Computed values

WC gives the point defect Hg_{Li} (site 1 of 2) in Li2ZrTeO6 in R3 (1 in 8) a theoretical maximum bandgap in the neighbourhood of the Fermi energy of 2.666 eV and a theoretical HOMO-LUMO gap of 0.000 eV. As measured, undoped Li2ZrTeO6 (R3) has a band gap of 4.06 eV. PBEsol predicts that the (100) surface of CoPtNi in P4/nmm (3.9 Å film) has a theoretical band-gap energy of 0.00 eV. r²SCAN predicts that the neutral point defect Pt_{Y} in YPt2Si2 in P4/nmm (30-atom cell) (remark: doubtful: the average over energy may be far from the value at the Fermi level itself, and can even change the other way) has a DOS near EF (about ±0.4 eV) of 0.373 states/eV per atom. HSE06@PBE gives the (001) surface of rock-salt rubidium fluoride (14.4 Å film) a theoretical band-gap energy of 6.82 eV. Experiment gives bulk RbF (Fm-3m) a band gap of 10.3 eV. PBE predicts that Li4I3Cl in Pm-3m (remark: doubtful) has a reciprocal of the direction-averaged inverse hole effective mass of 0.959 m₀. LDA gives a neutral O vacancy in rutile GeO2 in P42/mnm (24-atom cell) a theoretical maximum bandgap in the neighbourhood of the Fermi energy of 1.252 eV and a theoretical HOMO-LUMO gap of 1.252 eV. In the lab, undoped GeO2 (rutile, P42/mnm) shows a band gap of 4.68 eV. PBEsol predicts that the (010) surface of GeSiO4 in Cmmm (9.2 Å film) has an electron affinity (EA) of 5.48 eV. LDA predicts that the point defect P_{O} (5-fold site) in zirconium germanate in F222 (under +1.5% of biaxial strain in the (110) plane (on the ordered crystal's own axes), 12.5% P) has a theoretical maximum bandgap in the neighbourhood of the Fermi energy of 0.648 eV and a theoretical HOMO-LUMO gap of 0.000 eV.